Al₄SiC₄ (space group P6₃mc), uniaxial strain ∥ [11-20]: +0.75%
functional: DFT-PBEsol
volume: 11.3 Å³/atom
measured: unstrained Al4SiC4 (P63mc): volume 11.20 Å³/atom (298 K, diffraction)

3R beta-CuCNS (space group R3m), ε = +2% along [11-20], all other strain components zero
functional: PBEsol0
calculated smallest direct gap: 4.321 eV
measured: CuCNS (rhombohedral beta-CuCNS, R3m): smallest direct gap 3.84 eV (film, UV-vis absorption)

intermetallic Zr₃V₂Zn (space group P4/mmm)
functional: DFT-r2SCAN
remark: not the ground state; doubtful
calculated band gap: 0.00 eV

Mn₂OsSi (manganese osmium silicide) (space group Pmmm), +1.2% equibiaxial strain in (100)
functional: DFT-PBEsol
remark: doubtful
longest distance from Os to its first shell of neighbours: 2.523 Å
strain normal to the (100) plane: -1.048 %

Mg2EuAs2 (space group P-3m1)
functional: PBEsol+SOC
density of states within about 0.2 eV of the Fermi level: 1.018 states/eV per atom
largest spin moment on one atom: 6.537 μB
largest orbital moment on one atom, in size: 0.301 μB

Mo₂GaC MAX phase (space group P6₃/mmc), uniaxial strain ∥ [1-100]: -1%
functional: PET-OMat-S (machine-learned potential)
lowest optical phonon at the zone centre (negative if imaginary): 74.05 cm⁻¹

intermetallic TiAgCu₄ (space group F-43m), strained +4.5% in shear between [001] and [110]
functional: PET-OMat-S (machine-learned potential)
lowest optical phonon at the zone centre (negative if imaginary): 84.12 cm⁻¹

intermetallic V₃Fe (space group Pm-3n), -0.75% equibiaxial strain in (001)
functional: TM
calculated band gap: 0.00 eV